Simulation summary

Si substituting for Ga in Mg2RhGa (P63/mmc) (1 in 8) was studied in HSE06, where its electronic density of states near the Fermi level (within about 0.4 eV) equals 0.426 states/eV per atom. BaIn2Te4(1 0 0) (I422, No. 97) (8.5 Å film) was studied in LDA, where its EA equals 4.3 eV. Within r²SCAN+rVV10, a neutral O interstitial in Ti4NiAgAl6 (Imm2) (24-atom cell) is found to have an electronic density of states near the Fermi level (within about 0.4 eV) of 0.541 states/eV per atom. Within GAM, OZn(11-20) (R3m, No. 160) (9.7 Å film) is found to have an EA of 4.4 eV. As measured, OZn (P63mc) has an electron affinity of 4.38 eV ((11-20) face). Within PBEsol, a neutral vacancy on the Li sublattice in LiO6ScTi2 (Pmc21, No. 26) (40-atom cell, from the pure elements) is found to have a formation energy E_f of 5.0 eV. Bi2RhY(1 0 0) (P4/nmm, No. 129) (9.0 Å film) was studied in HSE06, where its electronic density of states near the Fermi level (within about 0.2 eV) equals 0.278 states/eV per atom. Within LDA, a (001)-oriented slab of O4Sr2Tc (about 13 Å thick) is found to have an electronic density of states near the Fermi level (within about 0.2 eV) of 0.338 states/eV per atom. A neutral vacancy on the In sublattice (site 4 of 5) in GaIn5P6 (Cm, No. 8) (36-atom cell) was studied in r2SCAN (remark: doubtful: the moment doesn't fit the electron count, so bands are partly filled on this k-mesh), where its total spin moment m_s of the cell equals 2.222 Bohr magnetons and its maximum site-projected spin moment equals 0.464 Bohr magnetons. Within r2SCAN, InIr2W(1 1 0) (P4/mmm, No. 123) (8.1 Å film) is found to have a surface formation energy of 2.3 J/m2. normal spinel Al2MgO4 was studied in vdW-DF-cx, where its calculated largest energy gap near the Fermi level equals 5.403 eV and its calculated gap between the highest occupied and lowest unoccupied levels equals 5.403 eV. TaAu5 (Amm2) was studied in BEEF-vdW, where its electronic density of states near the Fermi level (within about 0.2 eV) equals 0.446 states/eV per atom. Co2CuNi(1 0 0) (I-4m2, No. 119) (7.0 Å film) was studied in HSE06 (remark: doubtful: the run may have ended in a false, metastable or unconverged electronic or spin state), where its work function φ equals 4.3 eV.